First-principles data

CdSn (Pm$\bar{3}$m) by r²SCAN+SOC (remark: doubtful) -> average electron speed at the Fermi level 12.38 10⁵ m/s
SnGeSTe (R3m) by DFT-PBEsol -> lowest optical-branch frequency at the BZ center (negative for an imaginary mode) 72.03 cm⁻¹
Nb$_7$Cu (P4/mmm) by GFN1-xTB (tight binding) -> lowest optical-branch frequency at the BZ center (negative for an imaginary mode) 65.07 cm⁻¹
CdZnSSe (R3m) by mBEEF -> calculated lowest direct band-gap energy E$_{dir}$ 1.524 eV [lab value: Cd0.5Zn0.5S0.5Se0.5 (wurtzite, P63mc): band gap 2.43 eV (film, 300 K, optical transmission)]
GeN (Pnnm) by DFT (LDA) (remark: without LO-TO splitting) -> highest-frequency Γ mode without LO–TO splitting 863 cm⁻¹
PtGe2 (Pnnm) by hybrid DFT (HSE06) -> cell volume per atom 17.6 Å³ per atom [lab value: volume 17.39 Å³/atom (diffraction)]
Sn5SSe4 (C2/m), on the lattice of Pb5SSe4 by hybrid DFT (HSE06) -> calculated VBM–CBM gap 0.00 eV
Ag2SiSn (P4/mmm), on the lattice of Ag2GaSn by DFT-PBEsol -> ρλ along the c-axis 10.69 10⁻¹⁶ Ω m²
LaAuSb$_2$ (P4/nmm), constrained to the LaCoSb$_2$ lattice by PET-OMat-S (machine-learned potential) (remark: without LO-TO splitting) -> highest-frequency Γ mode without LO–TO splitting 167 cm⁻¹
1T-HfS2 (P-3m1), -0.75% biaxial strain in the (0001) plane by r²SCAN+rVV10 -> cell volume per atom 22.0 Å³ per atom
Ca$_2$LaNbO$_6$ (R3), (0001) in-plane biaxial strain of -2% by DFT-PBEsol (remark: without LO-TO splitting) -> highest-frequency Γ mode without LO–TO splitting 727 cm⁻¹
gray antimony (Sb) by r²SCAN-L -> calculated VBM–CBM gap 0.00 eV [lab value: Sb (amorphous): band gap 0.1 eV]
Ca$_2$Au$_3$ (P$\bar{3}$m1) by r²SCAN+SOC -> D(E) averaged from about 0.2 eV below to about 0.2 eV above E$_F$ 0.332 states/eV per atom
CuAl$_3$P$_2$S$_2$ (P$\bar{4}$m2) by DFT (r2SCAN) (remark: without LO-TO splitting) -> highest-frequency Γ mode without LO–TO splitting 488 cm⁻¹
ordered K$_{0.5}$Na$_{1.5}$Te (P$\bar{4}$m2) by AM05 -> CBM effective mass 0.24 m_0
ordered AlP$_{0.5}$Sb$_{0.5}$ (P3m1), (0001) in-plane biaxial strain of +2% by DFT-PBEsol (remark: doubtful: the gap is so narrow that the bands may be crossed or inverted) -> calculated lowest direct band-gap energy E$_{dir}$ 0.140 eV
Pt5Ga (C2/m) by DFT-PBEsol -> D(E) averaged from about 0.2 eV below to about 0.2 eV above E$_F$ 0.893 states/eV per atom, G$_{Hill}$ 62.36 GPa, VRH-averaged elastic modulus E 173.0 GPa, isotropic Poisson ratio (VRH) 0.387, polycrystalline longitudinal elastic wave velocity v$_l$ 4.173 km s⁻¹, isotropic aggregate V$_S$ 1.790 km s⁻¹
Na3AlAsP (C2/m) by r²SCAN+D3(BJ)-ATM -> cell volume per atom 22.6 Å³ per atom
HfOHI (R$\bar{3}$m) by HSE06+D3(BJ) -> bulk elastic modulus 65 GPa
Cu5Si (P-62m), -3% uniaxial strain along [11-20], other dimensions held by DFT (r2SCAN) -> mean nearest-neighbor separation 2.459 Å, shortest Cu–neighbor distance in the first coordination shell 2.441 Å, longest Cu–neighbour distance in the first coordination sphere 2.560 Å
Cd$_2$Mg$_2$S$_3$Se (Pmm2), 2 GPa by WC -> calculated VBM–CBM gap 1.73 eV
PtNiCuAl$_3$ (P3m1), ε_[1$\bar{1}$00] = -2.4%, uniaxial by DFT (r2SCAN) -> cell volume per atom 12.9 Å³ per atom
SiSSe (C2/m), 4 GPa by PET-OMat-S+D3(BJ) (machine-learned potential) (remark: without LO-TO splitting) -> highest-frequency Γ mode without LO–TO splitting 578 cm⁻¹
Y4SeS5 (P-1) by hybrid DFT (HSE06) -> calculated VBM–CBM gap 2.50 eV